Compound; Symmetry; System; Method; Remark; Result; measured
(100) RhPtNi2 surface; I-4m2, No. 119; 7.3 Å film; DFT-r2SCAN; -; "near-Fermi-level density of states (DOS, window half-width ≈ 0.2 eV) 1.037 states/eV per atom; spin polarization near the Fermi level -51.12 %; max. atomic spin moment m_s 1.034 Bohr magnetons"; -
IrPt; P4/nmm, No. 129; neutral iridium-site vacancy, 32-atom cell, Pt-rich; r2SCAN+D3(BJ)-ATM+SOC; doubtful: it includes the strain energy of another functional's geometry; E_form 1.10 eV; -
(001) BaPt4In6 surface; I-42m, No. 121; 10.0 Å film; DFT-PBEsol; -; work function φ 4.16 eV; -
ε-Fe2N-type W2C; -; -; HSEsol; -; calculated energy band gap 0.00 eV; W2C (hexagonal): band gap 0 eV (a metal, no gap)
Ag2SiO3; Pmmn, No. 59; -; SevenNet-0 (machine-learned potential); -; mean atomic volume 13.3 Å^3/atom; Ag2SiO3 (P212121): volume 13.35 Å³/atom (diffraction)
Ca3Zn5Ru2O12; R32; -; optB88-vdW; -; "spin polarization near the Fermi level -89.51 %; max. atomic spin moment m_s 1.327 Bohr magnetons"; -
Sc6Sn2O; -; (0001) film, about 10 Å thick (on the ordered crystal's own axes), with Ga for the outermost Sc; DFT-HSE06; -; near-Fermi-level density of states (DOS, window half-width ≈ 0.2 eV) 0.479 states/eV per atom; -
Zn4SiGe3O12; P-1; -; MACE-MPA-0 (machine-learned potential); -; bulk modulus 199 GPa; -
VNi2Ga; P63/mmc, No. 194; neutral nitrogen in an interstitial position, 32-atom cell, from the pure elements; DFT (LDA); doubtful: it includes the strain energy of another functional's geometry; E_form -1.40 eV; -
ordered Hf0.5Ti1.5P; I4mm, No. 107; neutral phosphorus-site vacancy (next to 1 Hf and 8 Ti), 30-atom cell; vdW-DF3-opt2; -; near-Fermi-level density of states (DOS, window half-width ≈ 0.4 eV) 0.715 states/eV per atom; -
(10-11) CoCu surface; R-3m, No. 166; 4.3 Å film; HISS; doubtful; work function φ 4.46 eV; -
(001) IrInO4 surface; P21/c, No. 14; 5.2 Å film; TASK; -; IP 5.77 eV; -
L12 TiPt3; Pm-3m; -; EAM (force field); -; mean atomic volume 15.5 Å^3/atom; volume 14.80 Å³/atom (diffraction)
CdHgSeTe; Cm, No. 8; -; r2SCAN+D4; -; calculated gap between the highest occupied and lowest unoccupied levels 0.091 eV; -
ordered Sn0.375Si0.625; P-4m2, No. 115; neutral silicon-site vacancy (next to 2 Si and 2 Sn), 32-atom cell; DFT-HSE06; -; calculated gap between the highest occupied and lowest unoccupied levels 0.000 eV; -
InSiTe3; P-31m, No. 162; thallium substituting for silicon, 25% Tl; HSE06+D3(BJ); doubtful: a missing or small moment may come from starting with too little spin, or none; "total spin moment per cell 0.000 Bohr magnetons; max. atomic spin moment m_s 0.000 Bohr magnetons"; -
Ca2ScCu9; C2/m; (100) surface, 12.2 Å film; DFT-PBEsol; -; calculated energy band gap 0.00 eV; -
Ga7AlAs7Sb; R3m; neutral Ga-on-As antisite (site 5 of 7), 48-atom cell, from the pure elements; PET-OMat-S (machine-learned potential); -; E_form 1.83 eV; -
MgCd2SeTe2; P3m1, No. 156; neutral hydrogen in an interstitial position, 36-atom cell; DFT-HSE06; -; "calculated width of the largest electronic gap close to E_F 0.837 eV; calculated gap between the highest occupied and lowest unoccupied levels 0.000 eV"; -
Pt4Ni; I4/m; -; DFT-PBEsol; -; mean atomic volume 14.2 Å^3/atom; -
Nb8AsP7; Amm2; Pb substituting for P (site 4 of 5), 1 in 14; DFT-PBEsol; -; near-Fermi-level density of states (DOS, window half-width ≈ 0.4 eV) 0.384 states/eV per atom; -
TiSe2; P-3c1, No. 165; sheet, 2 layers; HSE06+D3(BJ); doubtful; EA 5.25 eV; -
CoHfF6; R-3, No. 148; -; MN12-SX; doubtful; "calculated width of the largest electronic gap close to E_F 4.298 eV; calculated gap between the highest occupied and lowest unoccupied levels 4.298 eV"; -
YBiV2O8; I-4m2, No. 119; -; MS1; -; ΔH_mix relative to BiVO4 (I41/amd) and YVO4 (I41/amd) 4.14 meV atom⁻¹; -
(100) TiPdNiAu surface; I-4m2, No. 119; 11.5 Å film; MS-B86bl; -; work function φ 4.35 eV; -
SrAlSi2; P-3m1, No. 164; -; MACE-MPA-0 (machine-learned potential); -; "G_H 28.90 GPa; VRH Young's modulus 74.35 GPa; elastic stiffness coefficient c11 98.16 GPa; elastic stiffness coefficient c12 38.18 GPa; elastic stiffness coefficient c13 40.27 GPa; elastic stiffness coefficient c33 88.24 GPa"; -
(100) YPdBi2 surface; P4/nmm, No. 129; 9.2 Å film; DFT-PBEsol; -; work function φ 3.87 eV; -
Ti2Al3; P4/m, No. 83; germanium substituting for aluminum (next to 6 Al and 6 Ti), 1 in 24; DFT-HSE06; -; near-Fermi-level density of states (DOS, window half-width ≈ 0.4 eV) 0.410 states/eV per atom; -
Y2ZnSb4; P-4m2, No. 115; neutral antimony-site vacancy (site 2 of 3), 28-atom cell; DFT-HSE06; -; near-Fermi-level density of states (DOS, window half-width ≈ 0.4 eV) 0.281 states/eV per atom; -
TiRhCu4; F-43m, No. 216; scandium substituting for titanium, 1 in 4; DFT-HSE06; -; substitution energy -0.77 eV; -
KNaLaNbO5; P4/nmm, No. 129; hafnium substituting for niobium, 1 in 4; optPBE-vdW; -; "total spin moment per cell 1 Bohr magnetons; max. atomic spin moment m_s 0.080 Bohr magnetons"; -
(11-20) Ni3AuInBi surface; P3m1, No. 156; 6.6 Å film; DFT-HSE06; -; near-Fermi-level density of states (DOS, window half-width ≈ 0.2 eV) 0.432 states/eV per atom; -